Task: estimate the GGA-PBEsol result for sodium selenide [P3̄m1] (remark: without LO-TO splitting).
Answer: top zone-centre optical mode 181 cm-1

Task: estimate the HSE06 hybrid DFT result for Mg₂Hg₄Se₅S [Cm] (remark: without LO-TO splitting).
Answer: top zone-centre optical mode 334 cm-1

Q: What does HSE06 hybrid DFT give for cubic cerium dioxide (+1% biaxial strain in the (111) plane) (remark: without LO-TO splitting)?
A: The top zone-centre optical mode is 446 cm-1.
Experimentally, unstrained CeO2 (cubic fluorite, Fm-3m) has a highest zone-centre phonon of 462 cm⁻¹ (powder, Raman spectroscopy).

Task: estimate the PET-OMat-S (machine-learned potential) result for HfFe5 [F-43m] (at 7.5 GPa) (remark: without LO-TO splitting).
Answer: top zone-centre optical mode 415 cm-1

Task: estimate the r²SCAN+rVV10 result for BiGaSeTe₂ [R3̄m] (remark: without LO-TO splitting).
Answer: top zone-centre optical mode 190 cm-1

Q: What does r2SCAN meta-GGA give for K₂CuIrH₆ [P3̄m1] (remark: without LO-TO splitting)?
A: The top zone-centre optical mode is 1971 cm-1.

Q: What does B3LYP give for CsAlSe₃ [Cc] (+1.6% biaxial strain in the (001) plane) (remark: without LO-TO splitting)?
A: The top zone-centre optical mode is 391 cm-1.

Task: estimate the GFN1-xTB (tight binding) result for titanium mononitride [P6̄2m] (remark: without LO-TO splitting).
Answer: top zone-centre optical mode 538 cm-1

Task: estimate the r2SCAN meta-GGA result for MoAs2 [C2/m] (remark: without LO-TO splitting).
Answer: top zone-centre optical mode 303 cm-1

Task: estimate the HSE06 hybrid DFT result for TaRu3Ge2 [P4/mmm] (remark: without LO-TO splitting).
Answer: top zone-centre optical mode 246 cm-1

Task: estimate the PET-OMat-S (machine-learned potential) result for ZrPd [P4/nmm] (remark: without LO-TO splitting).
Answer: top zone-centre optical mode 170 cm-1

Task: estimate the PET-OMAD-S (machine-learned potential) result for RbLiHgTe₂ [I4̄m2] (remark: without LO-TO splitting).
Answer: top zone-centre optical mode 270 cm-1